DFT results

1. Sr2Mn3As2O2 in I4/mmm, (100) surface, 3.9 Å film: PET-OMat-S (machine-learned potential) surface energy γ 0.79 J/m2
2. Ag$_2$BiO$_3$ (silver bismuth oxide) in Pnn2, Br-on-O substitution (Br$_{O}$) (site 1 of 3), on 1 of 12 sublattice sites: r²SCAN energy of substitution 0.31 eV
3. PtNi$_3$ intermetallic in R-3m: r²SCAN net magnetic moment μ 0.65 Bohr magnetons per atom; vs experimental value: Ni0.75Pt0.25 (alloy): saturation moment per atom = 0.44 μB
4. Cs$_4$KNaAs$_2$ (cesium potassium sodium arsenide) in P-6m2: r²SCAN effective mass of electrons 0.18 m0
5. Ba$_3$SrTa$_2$O$_9$ (barium strontium tantalum oxide) in P-3m1, Cs-on-Ba substitution (Cs$_{Ba}$) (12-fold site), with 16.7% cesium: r²SCAN net μ$_{spin}$ per cell 1 Bohr magnetons, largest single-site spin moment (m$_{max}$) 0.102 Bohr magnetons
6. Ca5MgZn2 in Fmmm, neutral Zn-on-Mg antisite, 32-atom cell: HSE N(E) within ~0.4 eV of E$_F$ 0.755 states/eV per atom
7. Sc$_2$Pd$_2$Sn intermetallic in P4/mbm: MS0 volume 18.9 Å³ per atom
8. Zr$_2$N$_2$Te in P-3m1, neutral vacancy on the N sublattice (V$_{N}$), calculated in a cell of 30 atoms: r²SCAN average outward displacement of the defect's nearest neighbors 0.082 Å, maximum displacement of a host atom from its unrelaxed position 0.095 Å
9. Ba$_3$NiO$_4$ (barium nickel oxide) in R-3c, Ta-on-Ni substitution (Ta$_{Ni}$), on 1 of 4 sublattice sites: mBEEF (remark: doubtful: the run may have ended in a false, metastable or unconverged electronic or spin state) theoretical largest spacing between adjacent energy levels near the Fermi level 1.220 eV, theoretical E$_{LUMO}$ − E$_{HOMO}$ 0.000 eV
10. BaMgIn$_3$ intermetallic in I4mm, neutral vacancy on the In sublattice (V$_{In}$) (5-fold site), 25-atom cell, chemical potentials of the pure elements: GGA-PBEsol formation energy 1.31 eV
11. Cu2CdO4 in I41/a: MACE-MPA-0+D3(BJ) (machine-learned potential) elastic constant C$_{44}$ 45.45 GPa, Hill-averaged Poisson ratio 0.344
12. TiTaNbMo$_6$ intermetallic in Fmm2: r2SCAN+SOC N(E) within ~0.2 eV of E$_F$ 0.652 states/eV per atom
13. La$_2$YO$_3$ (lanthanum yttrium oxide) in P-3m1, neutral vacancy on the Y sublattice (V$_{Y}$), 24-atom cell, chemical potentials of the pure elements: BEEF-vdW (remark: doubtful: it includes the strain energy of another functional's geometry) formation energy 1.52 eV
14. CuFeSb in P4/nmm: PET-OMat-S (machine-learned potential) volume 16.0 Å³ per atom
15. Ir$_4$Ni intermetallic in R-3m, (10-11) facet, 4.6 Å thick: r²SCAN electron work function 5.34 eV
16. Hf$_3$Zr$_3$Ti$_2$N$_8$ (hafnium zirconium titanium nitride) in Cm: HISS N(E) within ~0.4 eV of E$_F$ 0.289 states/eV per atom
17. MnCN$_2$ in R-3m: r²SCAN lattice parameter along the a axis 3.325 Å, c lattice constant 14.28 Å; vs experimental value: a = 3.358, c = 14.347 Å (293 K, X-ray diffraction)
18. Pb$_4$SnTe$_5$ (lead tin telluride) in I4/mmm, (100) facet, 4.5 Å thick: GGA-PBEsol electron affinity 3.71 eV
19. Sb2SSeTe, neutral V_{S} (site 1 of 2) in a sheet, 20-atom cell: HSE electron affinity 4.24 eV
20. Zn3In in Cmcm, (110) surface, 9.7 Å film: GGA-PBEsol electron work function 4.03 eV
21. CaIrInGa$_2$Al in Pmma, (001) facet, 14.2 Å thick: HSE theoretical energy band gap 0.00 eV
22. IrNiGe$_2$Si$_2$ in R-3m, neutral Si-on-Ir antisite defect (Si$_{Ir}$), calculated in a cell of 24 atoms: HISS N(E) within ~0.4 eV of E$_F$ 0.245 states/eV per atom
23. BaRuPF in P4/nmm, (100) facet, 10.2 Å thick: r²SCAN electron work function 3.22 eV
24. CoTi$_2$Si$_2$ (cobalt titanium silicide) in P4/mbm, (100) facet, 11.8 Å thick: r²SCAN N(E) within ~0.2 eV of E$_F$ 0.483 states/eV per atom